Calculated properties

1. MgZnO2 in P3m1: PW91 calculated band gap 1.84 eV; vs observed: Mg0.5Zn0.5O (alloy): band gap 4.5 eV (film)
2. Zn2AsBr, sheet: HSEsol calculated band gap 0.88 eV
3. HfWS2Se2 in P3m1, 1 + 1 superlattice: HSE06 calculated band gap 0.00 eV
4. Ta2CN in P-6m2, 1 + 1 superlattice: LDA calculated band gap 0.00 eV
5. AsSbSe2Te, sheet, bilayer, one layer rotated by 180°, Se directly above As: HSE06@PBE calculated band gap 0.82 eV
6. monoclinic ordered KCl0.5I0.25Br0.25 in P2/m, monoclinic, (1+1) SL: PBE0@PBE calculated band gap 6.01 eV
7. LaYH2O4 in Pm, 1 + 1 superlattice: HSE03 calculated band gap 5.21 eV
8. cubic perovskite potassium niobate: GW (G₀W₀@PBEsol) calculated band gap 2.49 eV
9. ordered InSe0.5S0.5, sheet, bilayer, one layer rotated by 180°, Se directly above S: HSE06@PBE calculated band gap 1.98 eV
10. hafnium diselenide, sheet, 2L, parallel, top-layer Se over bottom-layer Hf: PBE calculated band gap 0.41 eV
11. cubic cesium cadmium chloride in Pm-3m, cubic: PBEsol+D3(BJ) calculated band gap 1.60 eV; vs observed: CsCdCl3 (P63/mmc): optical gap 4.75 eV (optical absorption)
12. Li2Mg2BiAs in P21/m, 4 + 4 superlattice: LDA calculated band gap 0.00 eV
13. Cs2IBr in P4/mmm, 1 + 1 superlattice: GW (G₀W₀@LDA) calculated band gap 5.88 eV
14. cubic NbW in Pm-3m, cubic, (1+1) SL: PW91 calculated band gap 0.00 eV
15. trigonal MoAlN2 in P3m1, trigonal: LDA calculated band gap 0.00 eV
16. PtSSe, sheet, 2L, parallel orientation, S eclipsing S: RPBE calculated band gap 0.40 eV
17. rhombohedral ordered InGa0.5Al0.5O3 in R3, rhombohedral: HSE03 calculated band gap 3.33 eV
18. orthorhombic ordered Si0.5Ge0.5 in Pmma, orthorhombic, (1+1) SL: PBE0 calculated band gap 1.28 eV; vs observed: Si0.5Ge0.5 (alloy, amorphous): optical gap 1.45 eV (film, hydrogenated a-Si,Ge:H, about 50 at.% Ge, glow discharge, Tauc plot)
19. orthorhombic ordered Na0.5Li0.5BiTe2 in Pmma, orthorhombic, (2+2) SL: r2SCAN (remark: doubtful: differences from other cells or methods may come from unequal k-meshes, smearings or other settings) calculated band gap 0.51 eV
20. hexagonal Ti2PI in P-6m2, hexagonal: PBE calculated band gap 0.00 eV
21. trigonal ordered W0.5Mo0.5STe in P3m1, trigonal: GW (G₀W₀@PBE) calculated band gap 0.87 eV
22. perovskite barium stannate: HSE06 calculated band gap 2.37 eV; vs observed: band gap 3.1 eV (perovskite)
23. PtNiSe2, sheet, bilayer, one layer rotated by 180°, Se directly above Pt: PBE+D3(BJ) calculated band gap 0.00 eV
24. tetragonal ordered Mg0.25Zn0.25Cd0.5O in P4/mmm, tetragonal, (1+1) SL: LDA calculated band gap 0.00 eV